How well do first-principles methods describe Ag2PdO2 (Immm)?

Volume. Calculations give 13.72 Å³/atom with rev-vdW-DF2, 14.2 Å³/atom with BEEF-vdW, 12.75 Å³/atom with DFT (LDA), 13.74 Å³/atom with PET-OMat-S (machine-learned potential), 13.95 Å³/atom with PBE0, 14.22 Å³/atom with DFT-PBE, 13.29 Å³/atom with HSEsol, 13.64 Å³/atom with DFT-r2SCAN, 13.69 Å³/atom with PET-MAD-S 1.6 (machine-learned potential), 14.4 Å³/atom with SevenNet-0 (machine-learned potential), 13.97 Å³/atom with DFT-HSE06, 14.9 Å³/atom with revPBE, 13.32 Å³/atom with revTPSS and 13.95 Å³/atom with optB88-vdW. Measurements give 13.56 Å³/atom (diffraction).